Simulation summary

LiBeSb (F-43m) by hybrid DFT (HSE06) -> calculated smallest valence-to-conduction band separation at the same k-point 2.62 eV, calculated SOC-corrected band gap 1.30 eV
DySb3Se6 (P21/m, No. 11) by r2SCAN+rVV10 (remark: 4f levels left out) -> calculated smallest valence-to-conduction band separation at the same k-point 0.98 eV
gamma-tellurium dioxide by hybrid DFT (HSE06) -> calculated smallest valence-to-conduction band separation at the same k-point 4.58 eV, mass density 5.37 g/cm3, energy above the convex hull of competing phases 11 meV atom⁻¹; vs observed: TeO2 (alpha-TeO2 (paratellurite), P41212): smallest direct gap = 3.79 eV (powder, diffuse reflectance spectroscopy); TeO2 (paratellurite, P41212): density = 6.019 g/cm³ (single crystal)
CuB6Se2 (C2/c, No. 15) by hybrid DFT (HSE06) -> calculated smallest valence-to-conduction band separation at the same k-point 1.63 eV
Ba2Se7O16 (P1) by hybrid DFT (HSE06) -> calculated smallest valence-to-conduction band separation at the same k-point 4.63 eV, calculated SOC-corrected band gap 4.56 eV
Ba4CaTiNb2O12 (P63mc, No. 186) by hybrid DFT (HSE06) -> calculated smallest valence-to-conduction band separation at the same k-point 4.13 eV
calcium gold oxide (CaAu2O6) (P-31m, No. 162) by hybrid DFT (HSE06) -> calculated smallest valence-to-conduction band separation at the same k-point 3.01 eV, calculated SOC-corrected band gap 2.73 eV
lithium yttrium tungsten oxide (Li3Y3W2O12) (Ia-3d, No. 230) by hybrid DFT (HSE06) -> calculated smallest valence-to-conduction band separation at the same k-point 4.98 eV, calculated SOC-corrected band gap 4.91 eV, mass density 6.23 g/cm3, energy above the convex hull of competing phases 13 meV atom⁻¹
Ge2ON2 (Cmc21) by hybrid DFT (HSE06) -> calculated smallest valence-to-conduction band separation at the same k-point 4.53 eV, mass density 4.52 g/cm3, energy above the convex hull of competing phases -17 meV atom⁻¹
Si3O6I (R-3m, No. 166) by hybrid DFT (HSE06) -> calculated smallest valence-to-conduction band separation at the same k-point 2.92 eV
strontium lanthanum oxide (Sr3La2O6) (C2/m, No. 12) by hybrid DFT (HSE06) -> calculated smallest valence-to-conduction band separation at the same k-point 5.28 eV, calculated SOC-corrected band gap 5.22 eV, mass density 5.15 g/cm3, energy above the convex hull of competing phases 107 meV atom⁻¹
ZnAl3As3S (Pmn21, No. 31) by HSEsol -> calculated smallest valence-to-conduction band separation at the same k-point 2.33 eV, calculated SOC-corrected band gap 2.29 eV, mass density 3.86 g/cm3, energy above the convex hull of competing phases 35 meV atom⁻¹
zinc antimonite (P42/mbc, No. 135) by hybrid DFT (HSE06) -> calculated smallest valence-to-conduction band separation at the same k-point 3.57 eV
CuAl2Si2As5 (P1) by hybrid DFT (HSE06) -> calculated smallest valence-to-conduction band separation at the same k-point 1.89 eV
AlBPN (R3m, No. 160) by hybrid DFT (HSE06) -> calculated smallest valence-to-conduction band separation at the same k-point 2.55 eV
bixbyite indium oxide (Ia-3, No. 206) by hybrid DFT (HSE06) -> calculated smallest valence-to-conduction band separation at the same k-point 2.63 eV, mass density 7.07 g/cm3, energy above the convex hull of competing phases -533 meV atom⁻¹; vs observed: band gap = 2.7 eV, density = 7.18 g/cm³ (cubic, 298 K)
yttrium silver oxide (YAgO2) (R-3m, No. 166) by DFT (r2SCAN) -> calculated smallest valence-to-conduction band separation at the same k-point 3.53 eV
CuAl3Sb2Te2 (P-4m2) by hybrid DFT (HSE06) -> calculated smallest valence-to-conduction band separation at the same k-point 1.67 eV, calculated SOC-corrected band gap 1.43 eV
Rb4Li6Mg5H7F13 (Pmmm) by hybrid DFT (HSE06) -> calculated smallest valence-to-conduction band separation at the same k-point 6.52 eV, calculated SOC-corrected band gap 6.52 eV
AuInSiTe4 (P222, No. 16) by hybrid DFT (HSE06) -> calculated smallest valence-to-conduction band separation at the same k-point 0.81 eV
CaLa2ZnTi2O9 (P21/c, No. 14) by hybrid DFT (HSE06) -> calculated smallest valence-to-conduction band separation at the same k-point 4.64 eV, calculated SOC-corrected band gap 4.57 eV, mass density 5.77 g/cm3, energy above the convex hull of competing phases 22 meV atom⁻¹
Rb4NaEr2(SeO3)F9 (R3m, No. 160) by hybrid DFT (HSE06) (remark: 4f levels left out) -> calculated smallest valence-to-conduction band separation at the same k-point 6.78 eV
lanthanum silver oxysulfide (P4/nmm, No. 129) by DFT (r2SCAN) -> calculated smallest valence-to-conduction band separation at the same k-point 1.77 eV
Bi2Ge3Se6 (Cm) by hybrid DFT (HSE06) -> calculated smallest valence-to-conduction band separation at the same k-point 0.85 eV
Rb2Sn5As6 (I-43m) by hybrid DFT (HSE06) -> calculated smallest valence-to-conduction band separation at the same k-point 0.71 eV
silver mercury gallium sulfide (AgHg2GaS4) (I-42m, No. 121) by hybrid DFT (HSE06) -> calculated smallest valence-to-conduction band separation at the same k-point 1.19 eV
HfAs2S2 (P-3m1, No. 164) by hybrid DFT (HSE06) -> calculated smallest valence-to-conduction band separation at the same k-point 1.37 eV
GeSiN2 (Pna21, No. 33) by DFT (r2SCAN) -> calculated smallest valence-to-conduction band separation at the same k-point 2.40 eV
Hg2CdSeS2 (Cmc21, No. 36) by hybrid DFT (HSE06) -> calculated smallest valence-to-conduction band separation at the same k-point 0.83 eV, calculated SOC-corrected band gap 0.79 eV
Au3SbS3 (R3c) by hybrid DFT (HSE06) -> calculated smallest valence-to-conduction band separation at the same k-point 2.32 eV
Be2GeO4 (R-3, No. 148) by hybrid DFT (HSE06) -> calculated smallest valence-to-conduction band separation at the same k-point 6.25 eV, calculated SOC-corrected band gap 6.25 eV, mass density 3.90 g/cm3, energy above the convex hull of competing phases -24 meV atom⁻¹; vs observed: density = 3.868 g/cm³ (R-3)
hafnium titanium nickel germanide (Hf3TiNi4Ge4) (P-43m, No. 215) by DFT (r2SCAN) -> calculated smallest valence-to-conduction band separation at the same k-point 0.72 eV